First-principles data

formula & symmetry & system & method & remark & computed band gap [eV] & experiment \\
\hline
CrFe2Al & P4/mmm & - & DFT (r2SCAN) & - & 0.00 & - \\
cubic LiLuNiPb & No. 216 & +1.5% biaxial strain in (001), no Poisson relaxation & MS-B86bl & - & 0.25 & - \\
orthorhombic VHf2TaSi4 & No. 47 & under an applied pressure of 12 GPa & WC & - & 0.00 & - \\
Sr3NiPtO6 & R-3c & - & GW (G0W0 from r2SCAN) & - & 4.23 & - \\
AlGaN2 & P-3m1 & - & DFT-LDA & - & 1.57 & - \\
tetragonal Sc5SiTe4 & No. 87 & +4.5% biaxial strain in (001), no Poisson relaxation & hybrid DFT (HSE06) & - & 0.00 & - \\
rhombohedral Li3In2 & No. 166 & +1% biaxial strain in (0001), no Poisson relaxation & DFT (PBEsol) & - & 0.00 & - \\
monoclinic NaSbTe2 & No. 15 & - & hybrid DFT (HSE06) & - & 0.73 & NaSbTe2 (alloy, Fm-3m): band gap 0.47 eV \\
monoclinic K4CuAgSbBi & No. 8 & - & evGW@r2SCAN & - & 1.97 & - \\
monoclinic Cu3HgZn & No. 15 & - & DFT (PBEsol) & - & 0.00 & - \\
triclinic ordered AgSn0.5Si0.5Te2 & No. 1 & uniaxially strained by +4.5% along [010] & r2SCANh & - & 0.72 & - \\
tetragonal Mg3Sn3S2Te4 & No. 99 & - & hybrid DFT (HSE06) & - & 0.00 & - \\
orthorhombic CuGa2Te4 & No. 39 & - & HISS & - & 0.00 & - \\
orthorhombic ordered PbHf0.5Zr0.5F6 & No. 21 & - & DFT (r2SCAN) & - & 5.68 & - \\
trigonal HgPbSe & No. 156 & same cell size and shape as HgSnSe & hybrid DFT (HSE06) & - & 0.00 & - \\
tetragonal Mn4Pd5 & No. 139 & - & hybrid DFT (HSE06) & not the ground state & 0.00 & - \\
rhombohedral B2Al5As4P3 & No. 160 & - & DFT (r2SCAN) & - & 0.77 & - \\
cubic Tl2SbBi & No. 216 & - & hybrid DFT (HSE06) & - & 0.00 & - \\
tetragonal PbGeTe6 & No. 123 & +1.6% (110) biaxial strain & DFT (PBEsol) & - & 0.00 & - \\
Si2H7NS & Cc & - & DD-r2SCANH & - & 5.16 & - \\
orthorhombic Cu3AgTiTe4 & No. 23 & -2.4% biaxial strain in (001), no Poisson relaxation & GLLB-SC & - & 1.40 & - \\
trigonal MgHg5Te6 & No. 156 & under uniaxial strain of +1.5% in the [11-20] direction, other dimensions fixed & M06-SX & - & 0.34 & - \\
trigonal SrRhO6Br & No. 149 & - & DFT (r2SCAN) & doubtful: two programs disagree under PBEsol & 0.93 & - \\
C7H9N & Fdd2 & - & r2SCAN+D3(BJ) & - & 4.23 & - \\
NbSe2Cl2 & - & two-dimensional structure, uniaxially strained in-plane by +2%, normal to a shortest lattice vector, remaining dimensions unchanged & PBEsol+DMFT & - & 1.29 & - \\
B3AlP3As & Pmm2 & - & DFT-LDA & doubtful: the gap is so narrow that the bands may be crossed or inverted & 0.02 & - \\
monoclinic C8H4N2Se2 & No. 14 & - & r2SCAN+D3(BJ) & - & 2.95 & - \\
LaPdCuGa & R3m & - & HISS+SOC & - & 0.00 & - \\
delta-NbNi3 & - & - & BEEF-vdW & - & 0.00 & - \\
orthorhombic CoIn2 & No. 70 & - & hybrid DFT (HSE06) & - & 0.00 & - \\
cubic Laves phase YCo2 & Fd-3m & -0.8% biaxial strain in the (111) plane & DFT (PBEsol) & - & 0.00 & unstrained YCo2 (Fd-3m): band gap 0 eV (a metal, no gap) \\
monoclinic Ni5Co2Ag4 & No. 8 & - & DFT (PBEsol) & - & 0.00 & - \\